DFT results

With r²SCAN+rVV10, we obtain for Cs4H2ClF (No. 74) a mean atomic volume of 32.6 Å^3/atom.
With r²SCAN, we obtain for Y2Cu15Al2 intermetallic (No. 166) a mean atomic volume of 13.7 Å^3/atom.
With r²SCAN, we obtain for strontium lanthanum copper sulfide (SrLaCuS3) (No. 63) a mean atomic volume of 23.8 Å^3/atom.
With r²SCAN, we obtain for TiPd8 intermetallic (No. 139) a mean atomic volume of 14.8 Å^3/atom.
Calculations on BaMgAg2In intermetallic (No. 119) with r²SCAN yield a mean atomic volume of 26.6 Å^3/atom.
With r²SCAN+rVV10, we obtain for PI3 (No. 162) a mean atomic volume of 35.3 Å^3/atom.
Calculations on C16H16CuN2O10 (P-1) with r²SCAN+rVV10 yield a mean atomic volume of 9.4 Å^3/atom. As measured, C16H16CuN2O10 (P-1) has a volume of 10.16 Å³/atom (296 K, diffraction).
Calculations on Zr4NiIr intermetallic (No. 97) with r²SCAN yield a mean atomic volume of 19.2 Å^3/atom.
With r²SCAN+rVV10, we obtain for Zn2(O2)F4 (No. 8) a mean atomic volume of 12.6 Å^3/atom.
With r²SCAN, we obtain for YPdGa intermetallic (No. 62) a mean atomic volume of 19.6 Å^3/atom.
Calculations on LaRuAl3 intermetallic (No. 194) with r²SCAN yield a mean atomic volume of 20.4 Å^3/atom.
Calculations on PrErCu2O2S2 (No. 99) with r²SCAN yield a mean atomic volume of 15.7 Å^3/atom.
Calculations on Pb2HgI4 (R-3m) with r²SCAN+rVV10 yield a mean atomic volume of 42.1 Å^3/atom.
With r²SCAN, we obtain for ordered La7In0.5Al0.5 (No. 123) a mean atomic volume of 34.7 Å^3/atom.
Calculations on rubidium mercury manganese chloride (Rb2HgMnCl6) (No. 225) with r²SCAN+U+rVV10 yield a mean atomic volume of 27.1 Å^3/atom.
Calculations on VIr3Al2 intermetallic (No. 123) with r²SCAN yield a mean atomic volume of 13.6 Å^3/atom.
Calculations on mercury scandium technetium oxide (HgScTc2O8) (No. 164) with r²SCAN+rVV10 yield a mean atomic volume of 18.4 Å^3/atom.
With r²SCAN, we obtain for Fe14IrZn intermetallic (No. 65) a mean atomic volume of 12.1 Å^3/atom.
Calculations on K4GeO3(NH2)2 (No. 14) with r²SCAN yield a mean atomic volume of 14.6 Å^3/atom.
With r²SCAN, we obtain for hafnium palladium telluride (Hf2Pd9Te) (No. 123) a mean atomic volume of 16.2 Å^3/atom.
With r²SCAN, we obtain for Nd5Ga3 intermetallic (No. 140) a mean atomic volume of 28.3 Å^3/atom.
With r²SCAN, we obtain for TaAgAl2 intermetallic (No. 123) a mean atomic volume of 16.4 Å^3/atom.
With r²SCAN, we obtain for Ac4O4(PO4)Cl (No. 31) a mean atomic volume of 17.9 Å^3/atom.
With r²SCAN, we obtain for Ag3InGa9 intermetallic (No. 12) a mean atomic volume of 19.3 Å^3/atom.
With r²SCAN, we obtain for CeNiPH2 (No. 194) a mean atomic volume of 11.7 Å^3/atom.
With r²SCAN, we obtain for lanthanum iridium silicide (La2IrSi3) (No. 191) a mean atomic volume of 21.7 Å^3/atom.
Calculations on Lu(TeO3)F (No. 11) with r²SCAN yield a mean atomic volume of 16.8 Å^3/atom.
With r²SCAN+U, we obtain for sodium silver cerium bromide (Na2AgCeBr6) (No. 5) a mean atomic volume of 31.3 Å^3/atom.
With r²SCAN+rVV10, we obtain for Cd(XeF2)(BF4)2 (No. 14) a mean atomic volume of 13.6 Å^3/atom.
With r²SCAN, we obtain for YGa2Al (Cmcm) a mean atomic volume of 19.3 Å^3/atom.
With r²SCAN, we obtain for BaPdGe2Si (I4mm) a mean atomic volume of 21.1 Å^3/atom.
Calculations on rhodium palladium platinum antimonide (RhPdPtSb) (No. 129) with r²SCAN yield a mean atomic volume of 15.9 Å^3/atom.